First-principles data

Crystal, Symmetry, Case, Method, Atomic volume [Å³ per atom], lab value
Ni4SiGe3, Pm, at 6 GPa, GGA-PBE, 13.0, -
ScAlO3, R32, -1% uniaxial strain along [0001], GGA-PBEsol, 10.0, "unstrained ScAlO3 (Pnma): volume = 9.30 Å³/atom (293 K, diffraction)"
InGa2SbBi2, "P3m1, no. 156", -, r²SCAN, 33.1, -
layered Li2MnO3, C2/m, at 9 GPa, DFT-LDA, 7.3, Li2MnO3 (C2/m) at ambient pressure: volume = 8.24 Å³/atom (diffraction)
TiSi, Cmmm, +2% biaxial strain in the (100) plane, r²SCAN, 14.7, -
Cd4HgZnS6, "Cm, no. 8", under an applied pressure of 3 GPa, GGA-PBE, 24.0, -
Ti4Ru5Ni, "P4/mmm, no. 123", -, GGA-PBEsol, 13.7, -
InAl2N2As, P3m1, -, GGA-PBEsol, 15.8, -
Ta3V3GaGe, "R3, no. 146", -0.75% (10-10) biaxial strain, GGA-PBEsol, 15.0, -
antiperovskite Cr3PtN, -, ferromagnetic, GGA-PBEsol, 10.9, -
CaMn4O8, "R-3m, no. 166", -, GGA-PBEsol, 11.6, -
SrCa2MgPb2, "Pmn21, no. 31", -, GGA-PBE, 34.6, -
2H-Si0.5Ge0.5, -, -0.75% strain applied along the [1-100] axis, Tersoff (force field), 21.2, -
ScCu2InO4, "P2/m, no. 10", -0.5% (001) biaxial strain, SevenNet-0 (machine-learned potential), 13.6, -
Co2Ni2SbAs3, Pmm2, at 20 GPa, SevenNet-0 (machine-learned potential), 13.4, -
Ge2Ga2Te5, "P-3m1, no. 164", -, DFT-LDA, 25.1, -
NbZr2W3N6, "P3m1, no. 156", -, r²SCAN, 10.8, -
HfZrO4, I41md, -, CHGNet 0.3.0 (machine-learned potential), 13.0, -
orthorhombic tridymite (SiO2), C2221, +0.5% uniaxial strain along [100], BKS (force field), 14.9, unstrained SiO2 (C2221): volume = 15.08 Å³/atom (diffraction)
InGaAlSb3, "P3m1, no. 156", +2% strain applied along the [1-100] axis, GGA-PBEsol, 31.0, -
TiN, -, -0.75% (110) biaxial strain, GFN1-xTB (tight binding), 9.1, unstrained TiN (Fm-3m): volume = 9.49 Å³/atom (diffraction)
WMo3S6Te2, "Imm2, no. 44", -1.5% (010) biaxial strain, r²SCAN+D3(BJ), 19.5, -
NaAgFeO2, "Cmc21, no. 36", -, PBE+U, 13.7, -
ZrSnSe4, "Cmmm, no. 65", -, r²SCAN, 27.1, -
Cd2AsCl, "P3m1, no. 156", -3.6% (0001) biaxial strain, PBEsol+D3(BJ), 26.6, -
BaSrIrO4, "I4mm, no. 107", -2% (001) biaxial strain, GGA-PBEsol, 14.0, -
ordered MgS0.5Se0.5, "P-4m2, no. 115", -, CHGNet 0.3.0 (machine-learned potential), 25.1, -
rock-salt SnSe, "Fm-3m, no. 225", -, GGA-PBEsol, 26.2, volume = 27.27 Å³/atom (diffraction)
ZrNb2N3, "P-3m1, no. 164", -, rev-vdW-DF2, 11.2, -
TaVO5, "Pm, no. 6", -, GGA-PBE, 12.9, TaVO5 (Pnma): volume = 16.19 Å³/atom (diffraction)
PbCaTi2O6, P4/mmm, -, r²SCAN, 11.9, -
ordered Sn0.5Ge0.5Se, "R-3m, no. 166", -, r²SCAN, 24.6, -